Mg2ZnO3 (I4/mmm), +0.8% uniaxial strain along [100]
functional: DFT-LDA
strain energy per atom: 0.541 meV atom⁻¹
stress along the uniaxial loading direction (positive for tension): 2.348 GPa

vanadium tungsten silicide VWSi4 (C2/m, no. 12), +2% uniaxial strain along [010]
functional: r2SCAN meta-GGA
maximum first-shell bond length around tungsten: 2.619 Å
average strain perpendicular to the loading direction: -0.545 %

TiMoCN (P3m1)
functional: DFT (PBE)
atomic volume: 10.3 Å^3/atom

GeTiO4 (P-3m1, no. 164), P-3m1 order with 62% unlike pairs
functional: DFT (PBEsol)
energy per atom referenced to the P-6m2 atomic arrangement: 12.66 meV atom⁻¹

ThGeO4 (thorium orthogermanate) (I4_1/a, no. 88), +0.75% biaxial strain in the (001) plane
functional: DFT (PBEsol)
atomic volume: 12.7 Å^3/atom
experiment: unstrained ThGeO4 (I41/amd): volume = 14.24 Å³/atom (diffraction)

yttrium cobalt manganese oxide Y2CoMnO6 (P-6m2, no. 187)
functional: MACE-MPA-0 (machine-learned potential)
lowest zone-center optical phonon frequency (negative if imaginary): 59.94 cm⁻¹

ordered W0.25Mo0.75S1.5Se0.5 (Cm, no. 8), at 6 GPa
functional: PBE+D3(BJ)
mh* (harmonic average over directions): 0.599 m_0

ordered Ca2Sb0.5As0.5 (I4mm, no. 107)
functional: MACE-MPA-0 (machine-learned potential)
arithmetic mean of the Voigt and Reuss shear moduli: 26.34 GPa
modulus of elasticity (Hill average): 62.58 GPa
stiffness matrix element C11: 60.02 GPa
stiffness matrix element C12: 14.08 GPa
stiffness matrix element C13: 16.83 GPa
stiffness matrix element C33: 91.29 GPa

Mn2Co intermetallic (Fmmm, no. 69)
functional: optB86b-vdW
ΔHf: 0.13 eV atom⁻¹

strontium vanadium chromium oxide Sr5VCr4O14 (P-3m1, no. 164)
functional: r2SCAN meta-GGA
net magnetic moment μ: 0.04 μB per atom

Zr2Si4C3Ge3 (P3m1, no. 156)
functional: PET-OMAD-S (machine-learned potential)
ΔHf: 0.07 eV atom⁻¹

TaSi (Cmmm)
functional: DFT (PBEsol)
density of electronic states g(E) within roughly 0.2 eV on either side of the Fermi level: 0.408 states/eV per atom
mean carrier speed at the Fermi energy: 8.354 10⁵ m/s
arithmetic mean of the Voigt and Reuss shear moduli: 92.12 GPa
modulus of elasticity (Hill average): 238.5 GPa

CsO3Cl (Pmn21), +3% biaxial strain in the (100) plane
functional: DFT (PBE)
strain energy per atom: 0.578 meV atom⁻¹
mean in-plane stress (negative in compression): 0.238 GPa

ordered Hf0.75Ti0.25O2 (P2/m, no. 10)
functional: r2SCAN meta-GGA
atomic volume: 11.9 Å^3/atom

PdAuSn8 (C222), +2% biaxial strain in the (001) plane
functional: DFT (PBE)
atomic volume: 26.7 Å^3/atom

ordered Cd0.5Zn0.5Te (R3m, no. 160), -2% biaxial strain in the (0001) plane
functional: DFT (PBE)
conduction-band effective mass: 0.07 m_0

Hf3Co3GeSi2 (P-6)
functional: WC
density of electronic states g(E) within roughly 0.2 eV on either side of the Fermi level: 0.671 states/eV per atom
spin polarization around the Fermi energy: 0.29 %
maximum atom-resolved spin moment: 0.053 μB

WSSe (P-3m1, no. 164)
functional: PBE+D3(BJ)
bulk modulus B: 62 GPa

ordered Sc0.5In0.25Ga0.25N (Cmmm, no. 65)
functional: DFT (PBE)
atomic volume: 11.6 Å^3/atom

InAl2N3 (P3m1), -4.5% biaxial strain in the (0001) plane
functional: DFT (PBEsol)
perpendicular strain ε⊥ along the (0001) normal: 2.114 %

Ge3C (Cm, no. 8)
functional: r²SCAN+rVV10
calculated E_gap: 0.00 eV

HfGe3O8 (C2/m)
functional: DFT (PBEsol)
ΔHf: -2.19 eV atom⁻¹

yttrium scandium nitride YSc2N3 (P-3m1, no. 164), -1.6% uniaxial strain along [1-100]
functional: DFT (PBEsol)
strain energy per atom: 3.442 meV atom⁻¹
stress along the uniaxial loading direction (positive for tension): -5.692 GPa

rock-salt lead monotelluride, -0.5% biaxial strain in the (110) plane
functional: DFT (PBE)
remark: without LO-TO splitting
highest optical phonon frequency at Γ: 35 cm⁻¹
experiment: unstrained PbTe (rocksalt, Fm-3m): highest zone-centre phonon = 25.81 cm⁻¹ (single crystal, 100 K, inelastic neutron scattering)